First-principles data

Zn3Al2SnO8 (Cm, No. 8) was studied in r2SCAN, where its ΔH_f equals -2.25 eV atom⁻¹.

B2 NiAl (Pm-3m) was studied in MACE-MPA-0 (machine-learned potential), where its ΔH_f equals -0.66 eV atom⁻¹. As measured, it has a formation enthalpy of -0.611 eV/atom (β′, 298 K).

Within LDA, Cs4TiGeCl12 (R-3m, No. 166) (remark: doubtful: it includes the strain energy of another functional's geometry) is found to have a ΔH_f of -1.87 eV atom⁻¹.

Within PET-MAD-S 1.6 (machine-learned potential), In3PAsSb (P3m1) is found to have a ΔH_f of -0.29 eV atom⁻¹.

Ni4GeSi3 (R3) was studied in vdW-DF-cx (remark: doubtful: it includes the strain energy of another functional's geometry), where its ΔH_f equals -0.35 eV atom⁻¹.

ZnAl (Pm-3m, No. 221) was studied in PBEsol, where its ΔH_f equals 0.13 eV atom⁻¹.

delafossite CuTaN2 (R-3m, No. 166) was studied in r2SCAN, where its ΔH_f equals -0.73 eV atom⁻¹.

Ti4C3N (Pm-3m, No. 221) was studied in PBE (remark: doubtful: it includes the strain energy of another functional's geometry), where its ΔH_f equals -1.15 eV atom⁻¹.

L12 FeCu3 (Pm-3m) was studied in optB88-vdW (remark: not the ground state), where its ΔH_f equals 0.23 eV atom⁻¹.

Within SCAN, PtSi (P63/mmc) (remark: doubtful: it includes the strain energy of another functional's geometry) is found to have a ΔH_f of -0.75 eV atom⁻¹. When PtSi (Pnma) is measured, the formation enthalpy is -120 kJ/mol (298.15 K).

Within PBE, TiPtP2Cl2 (P2/m, No. 10) is found to have a ΔH_f of -0.36 eV atom⁻¹.

Within r2SCAN, LaHfNO2 (Pmma, No. 51) (remark: doubtful) is found to have a ΔH_f of -2.99 eV atom⁻¹.

LiBaTiNbO6 (F-43m, No. 216) was studied in r2SCAN, where its ΔH_f equals -3.05 eV atom⁻¹.

CsCl-type LiCl was studied in r²SCAN+D3(BJ), where its ΔH_f equals -1.83 eV atom⁻¹. In experiments on LiCl (Fm-3m), the formation enthalpy is -408.27 kJ/mol (powder, 298.15 K, solution calorimetry).

Within PBE, CaHfO2F2 (R3m) is found to have a ΔH_f of -3.57 eV atom⁻¹.

ZrTiAs2 (P-6m2, No. 187) (P-6m2 order with 9% unlike pairs) was studied in BLYP, where its ΔH_f equals -0.99 eV atom⁻¹.

WSi3O8 (C2/m, No. 12) was studied in PBEsol (remark: doubtful: it includes the strain energy of another functional's geometry), where its ΔH_f equals -2.34 eV atom⁻¹.

Within MACE-MPA-0 (machine-learned potential), LaTaO4 (C2/m, No. 12) is found to have a ΔH_f of -3.34 eV atom⁻¹.

Ta2Nb3P5 (C2/m, No. 12) was studied in PBEsol, where its ΔH_f equals -0.63 eV atom⁻¹.

Within SevenNet-l3i5 (machine-learned potential), CdGa2GeN4 (I-4, No. 82) is found to have a ΔH_f of -0.19 eV atom⁻¹.

InAl3O6 (R3, No. 146) was studied in PBE (remark: doubtful: it includes the strain energy of another functional's geometry), where its ΔH_f equals -2.70 eV atom⁻¹.

Within PW91, MnTaP2 (P-3m1, No. 164) (remark: doubtful: it includes the strain energy of another functional's geometry) is found to have a ΔH_f of -0.69 eV atom⁻¹.

Within LDA, Bi2RuFeO6 (Pmm2, No. 25) (remark: doubtful: it includes the strain energy of another functional's geometry) is found to have a ΔH_f of -1.29 eV atom⁻¹.

Within PBE, ZnCd3S4 (Amm2, No. 38) (Imm2 order) is found to have a ΔH_f of -0.66 eV atom⁻¹.

Zr2TiMoSi8 (P2, No. 3) was studied in MACE-MPA-0 (machine-learned potential), where its ΔH_f equals -0.49 eV atom⁻¹.

Within TPSS, PbZr3C2Ge2 (Cmm2) (remark: doubtful: it includes the strain energy of another functional's geometry) is found to have a ΔH_f of 0.11 eV atom⁻¹.

Sn2GeSi3P8 (Pm, No. 6) was studied in SevenNet-l3i5 (machine-learned potential), where its ΔH_f equals -0.01 eV atom⁻¹.

Within SevenNet-l3i5 (machine-learned potential), Ag2NiSn (Pmm2, No. 25) is found to have a ΔH_f of 0.02 eV atom⁻¹.

Within LDA, Pb2NbSnO6 (P4mm, No. 99) (remark: doubtful: it includes the strain energy of another functional's geometry) is found to have a ΔH_f of -2.00 eV atom⁻¹.

cubic antiperovskite Sr3PbO was studied in vdW-DF-cx, where its ΔH_f equals -1.72 eV atom⁻¹.

Sr2CoMnO5 (P4/mmm, No. 123) was studied in PBE, where its ΔH_f equals -2.01 eV atom⁻¹.

Within LDA, Na3PO4 (I-42m, No. 121) is found to have a ΔH_f of -2.43 eV atom⁻¹. As measured, Na3PO4 (P-421c) has a formation enthalpy of -452.4 kcal/mol.